Calculated properties

With PBEsol, we obtain for Cs2ZrF6 [P-3m1] a formation energy from the elements of -3.43 eV/atom.
With an optimally tuned hybrid (PBE-based, with a spin-orbit correction), we obtain for CsBF4 [P63mc] a computed optimally tuned hybrid-functional separation between the lowest direct gap and the fundamental gap of 0.00 eV.
Calculations on GdBi3O6 [P2/c] with r²SCAN yield a volume of 17.6 Å³/atom.
Calculations on Mn2LiCsSb2 [I4mm, No. 107] with HSE06 yield a total magnetic moment per atom of 0.00 μ_B/atom.
With PBE, we obtain for Tl4Ho5 [P6_3/mcm, No. 193] a volume of 27.8 Å³/atom.
Calculations on ThPbOS2 [P4/nmm, No. 129] with r²SCAN+rVV10 yield a density ρ of 8.23 g/cm3, an E_compound − E_competing phases of 50 meV/atom and a crystal binding energy relative to isolated atoms of 5.96 eV/atom.
With PBE, we obtain for SmZn2Ge2 [I4/mmm] a volume of 19.4 Å³/atom.
With r²SCAN, we obtain for BiV2O6 [C2/m] (remark: the magnetic order is undecided) a largest atom-resolved magnetic moment of 0.43 μB, a magnetization of 0.00 T and a magnetic energy difference ΔE = E_other − E_FM (lowest-energy other order) of -1 meV per magnetic atom.
Calculations on NbLaC2 [P6_3/mmc, No. 194] with r²SCAN yield a total magnetic moment per atom of 0.00 μ_B/atom.
Calculations on V2NaSe2F [I4mm, No. 107] with r²SCAN yield a largest atom-resolved magnetic moment of 2.05 μB, a magnetization of 0.00 T and a magnetic energy difference ΔE = E_other − E_FM (lowest-energy other order) of -342 meV per magnetic atom.
With r²SCAN linear response, Monte Carlo, we obtain for SnReF8 [P4/mmm] (transition: Néel) a T_N (linear response) of 229 K.
With PBE, we obtain for CdPb2TeO6 [P2_1/c, No. 14] a total magnetic moment per atom of 0.00 μ_B/atom.
With G0W0@r²SCAN, we obtain for Cu3La3Sb4 [I-43d, No. 220] a computed difference between the direct and fundamental G0W0 band gaps without excitonic effects of 0.06 eV.
With r²SCAN+rVV10, we obtain for Ti3RbO5N [C2/m, No. 12] a total magnetic moment per atom of 0.00 μ_B/atom.
Calculations on Ti3Mn2MgO8 [R-3m, No. 166] with r²SCAN yield a largest atom-resolved magnetic moment of 3.94 μB, a magnetization of 0.00 T and a magnetic energy difference ΔE = E_other − E_FM (lowest-energy other order) of -30 meV per magnetic atom.
With r²SCAN, we obtain for In2BaTe4 [P4/nbm, No. 125] a density ρ of 5.37 g/cm3, an E_compound − E_competing phases of -53 meV/atom and a crystal binding energy relative to isolated atoms of 3.26 eV/atom.
Calculations on CrMnO4 [P2_1/c, No. 14] with r²SCAN yield a volume of 9.3 Å³/atom. When CrMnO4 (Cmcm) is measured, the volume is 12.84 Å³/atom (298 K, diffraction).
Calculations on ScLiSiO4 [Cmcm, No. 63] with DD-r²SCANH yield a computed energy band gap of 6.90 eV.
Calculations on BiMg4KP2 [R-3m, No. 166] with r²SCAN+rVV10 yield a formation energy from the elements of -0.63 eV/atom.
With r²SCAN, we obtain for IrY2LuLa6 [Cmcm, No. 63] a total magnetic moment per atom of 0.10 μ_B/atom.
With a learned potential (on structures that it relaxed and DFT didn't), we obtain for Ag3SbS4 [I-42m, No. 121] (ion: Ag, by: vacancy, directions: 1) a silver vacancy migration energy E_m (machine-learning interatomic potential) of 0.42 eV.
Calculations on K2NH5 [P3m1, No. 156] with PBE yield a density ρ of 1.27 g/cm3, an E_compound − E_competing phases of 49 meV/atom and a crystal binding energy relative to isolated atoms of 2.51 eV/atom.
With r²SCAN, we obtain for NaIrAsO6 [P312] a largest atom-resolved magnetic moment of 1.01 μB, a magnetization of 0.00 T and a magnetic energy difference ΔE = E_other − E_FM (lowest-energy other order) of -85 meV per magnetic atom.
With r²SCAN, we obtain for ZnLi2Ge3 [P3m1, No. 156] a density ρ of 4.83 g/cm3, an E_compound − E_competing phases of 38 meV/atom, a crystal binding energy relative to isolated atoms of 2.93 eV/atom and a DOS at the Fermi level of 0.16 per eV per atom.